DFT results

Crystal & Space group & System & experiment & Functional & Result \\
\hline
TiRu7 & Fm-3m & - & - & HSEsol & mean atomic volume 13.2 Å3/atom \\
IrB2 (iridium boride) & Pmmn, orthorhombic & - & - & HSE06 & mean atomic volume 9.4 Å3/atom \\
GaAl2P3 (gallium aluminum phosphide) & C222_1, orthorhombic & - & - & PBEsol & formation enthalpy -0.52 eV/atom \\
ordered Mg0.25Zn0.25Cd0.5Te0.5Se0.5 & Cm, monoclinic & - & - & PBEsol & electron effective mass 0.09 m₀ \\
ordered Cs0.5K0.5Na0.25Li0.75Te & Fmm2, orthorhombic & - & - & PBEsol & mean atomic volume 33.3 Å3/atom \\
Ca4Co2NiPtN4 & Fmmm & - & - & r²SCAN & mean atomic volume 15.0 Å3/atom \\
MgLaNi2P2 & P-3m1 & -0.5% biaxial strain in the (11-20) plane & - & PBEsol & average DOS within approximately ±0.2 eV of the Fermi level 0.471 states/eV per atom; strain energy Es 0.518 meV/atom; avg. in-plane stress (+ = tension) -1.129 GPa \\
Ca2Ag3 & Immm & on the lattice of Ca2Pd3 & - & WC & calculated band gap 0.00 eV \\
ordered K3AuSe0.5S1.5 & R3, rhombohedral & - & - & PBEsol & bulk modulus B0 21 GPa \\
Y3SbBi2 & P-3m1, trigonal & - & - & HSE03+SOC & mean atomic volume 30.7 Å3/atom \\
SrCo2As2 & I4/mmm & - & - & r2SCAN+rVV10 & formation enthalpy -0.63 eV/atom \\
LiAgZnSiSe4 & I-4, tetragonal & - & - & HISS+SOC & calculated lowest direct band-gap energy E_dir 2.664 eV; directionally averaged hole effective mass (harmonic mean) 0.829 m₀; arithmetic mean of the Voigt and Reuss shear moduli 20.59 GPa; VRH Young's modulus 54.31 GPa; elastic stiffness c11 70.15 GPa; elastic stiffness c12 46.15 GPa \\
ordered RbAuSe0.5S0.5 & Amm2, orthorhombic & - & - & r²SCAN & average ε∞ 4.261; n_avg (long-wavelength limit, mean over directions) 2.064 \\
ordered W0.5Mo0.5Pt & P4/mmm, tetragonal & - & - & LDA & mean atomic volume 14.8 Å3/atom \\
ordered Mg0.8Zn0.2S0.4Se0.6 & Imm2, orthorhombic & - & - & HSE06 & calculated band gap 3.61 eV \\
delafossite LaCuO2 & R-3m & -1.2% biaxial strain in the (0001) plane & - & PBEsol+U & strain energy Es 3.049 meV/atom; avg. in-plane stress (+ = tension) -2.192 GPa \\
B3 MgO & - & - & MgO (magnesia, Fm-3m): density 3.58 g/cm³ & r²SCAN & volumetric mass density 2.815 g/cc; ⟨dNN⟩ 1.976 Å; lattice parameter along the a axis 4.564 Å; shortest distance between magnesium and a neighbouring atom 1.976 Å \\
Ca2Zn2Sb2O & P6_3/mmc, hexagonal & - & - & AM05+U & directionally averaged hole effective mass (harmonic mean) 0.156 m₀ \\
Y4AsP2Te & Cmmm, orthorhombic & on the lattice of Sc4AsP2Te & - & r²SCAN & ⟨dNN⟩ 2.710 Å; ⟨dNN⟩ (Y site, 6-fold coordination) 2.752 Å \\
α-Li2O & - & - & electronic permittivity 2.68 (infrared reflectivity), refractive index 1.644 (at 589 nm, handbook value) & r²SCAN & frequency of the lowest Γ-point optical mode (negative values denote imaginary frequencies) 459.7 cm^-1; average ε∞ 2.736; n_avg (long-wavelength limit, mean over directions) 1.654; signed birefringence (nε − nω) 0.000 \\
BiTeS & C2/m, monoclinic & - & - & LDA & mean atomic volume 29.2 Å3/atom \\
ordered AuGaSe1.5Te0.5 & C2, monoclinic & - & - & HSE06 & frequency of the lowest Γ-point optical mode (negative values denote imaginary frequencies) 12.33 cm^-1 \\
Sn2PtSe6 (tin platinum selenide) & P-31m, trigonal & - & - & DD-RSH-CAM & calculated band gap 1.52 eV \\
ordered Cd0.5Zn0.5Se0.5Te0.5 & Cc, monoclinic & - & - & LDA & mean atomic volume 27.2 Å3/atom \\
TiMo3 intermetallic & P4/mmm, tetragonal & - & - & r²SCAN & bulk modulus B0 224 GPa \\
CuGaSeS & I2_12_12_1, orthorhombic & - & - & PBEsol & mean atomic volume 19.8 Å3/atom \\
AgGaSe2 (silver gallium selenide) & P4_2/m, tetragonal & - & AgGaSe2 (I-42d): static permittivity 12 (single crystal, along c, unclamped) & r²SCAN & static k value 6.0 \\
ordered Ta0.5Nb0.5P & Pmm2, orthorhombic & +0.75% biaxial strain in the (010) plane & - & optPBE-vdW & mean atomic volume 16.3 Å3/atom \\
1T-NbSe2 & - & at 8 GPa & - & BEEF-vdW & average DOS within approximately ±0.2 eV of the Fermi level 0.524 states/eV per atom; mean Fermi velocity ⟨vF⟩ 5.390 10⁵ m/s \\
ordered Zn0.5Hg1.5WO4 & P1, triclinic & - & - & MACE-MPA-0+D3(BJ) (machine-learned potential) & shear sound speed (polycrystalline) 1.467 km/s; Debye characteristic temperature from elastic data 193.6 K \\
TiRuCoGa intermetallic & F-43m, cubic & at 4 GPa & - & HSE06 & mean atomic volume 12.7 Å3/atom \\
WIrTiAl & F-43m & on the lattice of NbIrTiAl & - & LDA (VWN) & calculated band gap 0.00 eV \\